First-principles data

LaF₃ (lanthanum trifluoride) (space group P6₃/mmc), +2% axial strain along [0001] at fixed cross-section
functional: HSE06
calculated direct band gap: 9.592 eV
median photon energy of the optical transitions: 14.89 eV
observed: unstrained LaF3 (P-3c1): band gap = 9.7 eV

MgTi3Pt4 (space group R-3m)
functional: EAM (force field)
volume: 16.9 Å^3/atom

MoS₈Ti₂Zr (space group P2/m), uniaxially strained by -1.5% along [100]
functional: rVV10
unit-cell edge length a: 5.939 Å
lattice parameter b: 3.475 Å
lattice parameter c: 11.61 Å
calculated density: 3.739 g/cc
average nearest-neighbor distance: 2.461 Å
minimum first-shell distance around S: 2.441 Å

Cu₂NbTi₃ (space group P4/mmm), (100) biaxial strain, ε = +2.4%
functional: OFR2
electronic DOS in a window of about ±0.2 eV centered on the Fermi energy: 1.408 states/eV per atom

AlBa₂GeP (space group P2₁/m)
functional: r2SCAN
polycrystalline transverse sound velocity: 1.933 km/s
ΘD (elastic): 200.3 K

C₁₀H₃₄N₄Rb₂O₂₂P₄ (space group P-1)
functional: rVV10
calculated VBM–CBM gap: 4.17 eV

SeW₂ (space group C2/m)
functional: r2SCAN
formation energy per atom: 0.11 eV atom⁻¹

MnTe₂ (manganese ditelluride) (space group Fd-3m)
functional: SCAN+rVV10
formation energy per atom: -0.36 eV atom⁻¹
observed: MnTe2 (Pa-3): formation enthalpy = -124.7 kJ/mol (powder, 298 K, EMF with liquid electrolyte)

InGa5AsP5 (space group P3m1)
functional: LDA
directional harmonic mean hole mass ⟨1/mh*⟩⁻¹: 0.216 mₑ

C₁₈H₁₆O₄S₂ (space group P2₁/c), at 4 GPa
functional: r2SCAN+D3(BJ)
remark: doubtful
conduction-band effective mass: 5.86 mₑ

BaIrF₆ (barium hexafluoroiridate(IV)) (space group R-3m)
functional: r2SCAN
electronic DOS in a window of about ±0.2 eV centered on the Fermi energy: 0.708 states/eV per atom
spin polarization P close to the Fermi level: -99.96 %
largest local spin magnetic moment μ_spin: 0.721 μB

Fe₃Hf₄Mn (space group P4/mmm), at 8 GPa
functional: optPBE-vdW
volume: 14.9 Å^3/atom

BiMnO₄ (space group I4₁/amd), ↑↓↑↓ spin order
functional: r2SCAN0
largest local spin magnetic moment μ_spin: 1.964 μB
ΔE vs. the calculation with initially parallel spins: -0.298 meV per Mn atom

Fe₂MnNi₂Pt (space group P4mm), +2% equibiaxial strain in (001), other strain components zero
functional: PBEsol
remark: doubtful
average nearest-neighbor distance: 2.535 Å
minimum first-shell distance around Pt: 2.667 Å
largest Pt–ligand distance in the first coordination shell: 2.713 Å

beta-silver aluminum oxide, uniaxially strained by +0.5% along [010]
functional: HSE06
calculated VBM–CBM gap: 2.39 eV
observed: unstrained AgAlO2 (orthorhombic β, Pna21): band gap = 2.95 eV

CoRu₇ (space group P-6m2)
functional: MACE-MPA-0 (machine-learned potential)
formation energy per atom: 0.05 eV atom⁻¹

Sn2ZrPbO6 (space group P4mm)
functional: HSE06
calculated VBM–CBM gap: 2.74 eV

Mo3VTe8 (space group Imm2)
functional: rev-vdW-DF2
volume: 25.0 Å^3/atom

Mo₂O₈PbSr (space group I-4)
functional: MACE-MPA-0 (machine-learned potential)
elastic modulus C44: 25.62 GPa
ν (Hill average): 0.333
vL (polycrystal): 4.311 km/s
polycrystalline transverse sound velocity: 2.158 km/s
ΘD (elastic): 288.7 K

ordered In₀.₈Al₀.₂P₀.₈As₀.₂ (space group R3m)
functional: r2SCAN
calculated VBM–CBM gap: 0.96 eV

Sr2Mo3O8 (space group C2/m)
functional: r2SCAN
calculated density: 5.671 g/cc
average nearest-neighbor distance: 2.076 Å
unit-cell edge length a: 12.24 Å
lattice parameter b: 5.850 Å
lattice parameter c: 4.995 Å
cell angle beta (conventional cell): 104.6 degrees

Zr2Nb2Ge3 (space group C2/m)
functional: HISS
calculated VBM–CBM gap: 0.00 eV

AgAuPd₂W₂ (space group Imma)
functional: SCAN+rVV10
electronic DOS in a window of about ±0.4 eV centered on the Fermi energy: 0.422 states/eV per atom

AgAu₂In₂Sn (space group R3m), -3.6% equibiaxial strain in (0001), other strain components zero
functional: r2SCAN
electronic DOS in a window of about ±0.2 eV centered on the Fermi energy: 0.300 states/eV per atom
average in-plane stress (tensile positive): -7.341 GPa